Simulation summary

| crystal | symmetry | case | method | computed band gap [eV] | measured |
|---|---|---|---|---|---|
| GaTaO4 | P1 | - | HSE06 | 4.63 | GaTaO4 (P2/c): band gap = 4.61 eV (powder, diffuse reflectance) |
| NbAgSi2 | P4/nmm | - | HSE06 | 0.00 | - |
| KBaBi | P-62m | - | MN12-SX | 0.94 | - |
| C4HN5 | P21/c | - | DD-r2SCANH | 6.90 | - |
| Pd5Ag | C2/m | (001) biaxial strain, ε = +1% | r2SCAN | 0.00 | - |
| BaPt4Ag | F-43m | - | r2SCAN | 0.00 | - |
| ordered LaRuSn0.5Si0.5 | P4mm | - | HSE06 | 0.00 | - |
| Cu7S5SeTe | R3m | pressure: 12 GPa | WC | 0.00 | - |
| Cs2HfClBr5 | I4mm | - | r2SCAN | 3.66 | - |
| Cr3C2 | Cmcm | (001) biaxial strain, ε = +3% | HSE12 | 0.00 | unstrained Cr3C2 (Pnma): band gap = 0 eV (metallic, no gap) |
| Mg3CdZn2Te6 | Cm | - | DSH | 2.81 | - |
| Hf2ZrScNb4 | Cm | - | HSE06 | 0.00 | - |